When baddeleyite-type NbNO (space group P21/c) is calculated with BLYP+U, the calculated band gap is 1.60 eV. Experimentally, NbNO (P21/c) has a band gap of 2.1 eV (film).
We ran HSE03 on scheelite-type scandium orthovanadate and found that its calculated smallest direct gap is 3.646 eV. Experimentally, ScVO4 (I41/amd) has an optical gap of 3.49 eV (77 K, lowest band of the luminescence excitation spectrum).
When MgIn2GeN4 (space group I-42m) (with the lattice vectors of MgIn2SnN4) is calculated with DFT-HSE06 (remark: without LO-TO splitting), the highest zone-center phonon is 644 cm⁻¹.
When KCuAl2Se4 (space group I-4) is calculated with PET-MAD-S 1.6+D3(BJ) (machine-learned potential), the elastic constant C11 is 82.88 GPa, the elastic constant C12 is 45.87 GPa, the elastic constant C13 is 39.74 GPa, the elastic constant C33 is 34.50 GPa and the elastic constant C44 is 15.49 GPa.
We ran r²SCAN+SOC on Rh5Cu (space group P4/mmm) and found that its formation energy is 0.04 eV per atom.
When Al2BP3 (space group P3m1) (uniaxially strained by +2% along [0001]) is calculated with PET-OMat-S (machine-learned potential), the mean lattice thermal conductivity at 300 K is 30.57 W/(m K), the lattice thermal conductivity across the c axis at 300 K is 29.39 W/(m K), the lattice thermal conductivity along the c axis at 300 K is 32.93 W/(m K) and the mean lattice thermal conductivity at 300 K with a single isotope of each element is 30.67 W/(m K).
When RbK4AuBi2 (space group R-3m) is calculated with MS1, the electron effective mass is 0.16 electron masses.
When HfZr2S2Se4 (space group P3m1) (+0.75% (0001) biaxial strain) is calculated with r²SCAN+D3(BJ), the lowest optical phonon at the zone centre (negative if imaginary) is 19.77 cm⁻¹.
We ran DFT-PBEsol on Pb2Sb2O7 (space group C2/m) (on the lattice of Ca2Sb2O7) and found that its lowest optical phonon at the zone centre (negative if imaginary) is -101.5 cm⁻¹.
When TlMgRhI6 (space group P312) is calculated with DFT-PBEsol (remark: without LO-TO splitting), the highest zone-center phonon is 221 cm⁻¹.
We ran DFT-PBEsol on ordered In0.25Al0.75P (space group I-42m) and found that its volume is 21.5 Å³ per atom.
We ran DFT-r2SCAN on TiAu4Zn3 (space group P4/mmm) and found that its lattice constant a is 4.474 Å, its lattice constant c is 6.397 Å, its density is 13.38 g/cm³ and its mean distance to the nearest neighbour is 2.749 Å.
We ran r²SCANh on Li3LaAs2 (space group P-3m1) and found that its calculated band gap is 1.14 eV.
We ran BEEF-vdW on MgSbO2F (space group P21/m) and found that its volume is 14.4 Å³ per atom.
We ran DFT-r2SCAN on Cd6S3Se2Te (space group P-4m2) (remark: doubtful) and found that its hole mass (harmonic mean over directions) is 0.618 m_e.
When La2PtSe (space group R-3m) is calculated with DFT-r2SCAN, the formation energy is -1.73 eV per atom.
We ran DFT-HSE06 on CsF2 (space group I4/mmm) (under +1.8% shear between [110] and [001]) (remark: doubtful: the cell may not be fully relaxed; without LO-TO splitting) and found that its highest zone-center phonon is 305 cm⁻¹.
We ran DFT-HSE06 on Si7C (space group Amm2) (under +1.12% shear between [100] and [001]) and found that its energy relative to the unstrained cell is 0.602 meV/atom and its shear stress is 0.989 GPa.
When Ti3HfCN3 (space group P4/mmm) is calculated with DFT-HSE06, the formation energy is -1.60 eV per atom.
When Ti4O (space group Pm-3m) is calculated with WC, the density of states within about 0.2 eV of the Fermi level is 0.800 states/eV per atom.
When Al3B2As5 (space group R3m) (-1.2% biaxial strain in the (10-10) plane) is calculated with r²SCANh, the calculated band gap is 1.20 eV.
We ran DFT-PBEsol on Fe3GaAl2 (space group P4/mmm) (-3.6% (001) biaxial strain) and found that its strain normal to the (001) plane is 4.586 %.
We ran DFT-PBEsol on LiSc2NbO6 (space group R3) and found that its bulk modulus is 111 GPa.
We ran DFT-PBEsol on Cs3Rb5S4 (space group Pm) and found that its elastic Debye temperature is 111.4 K.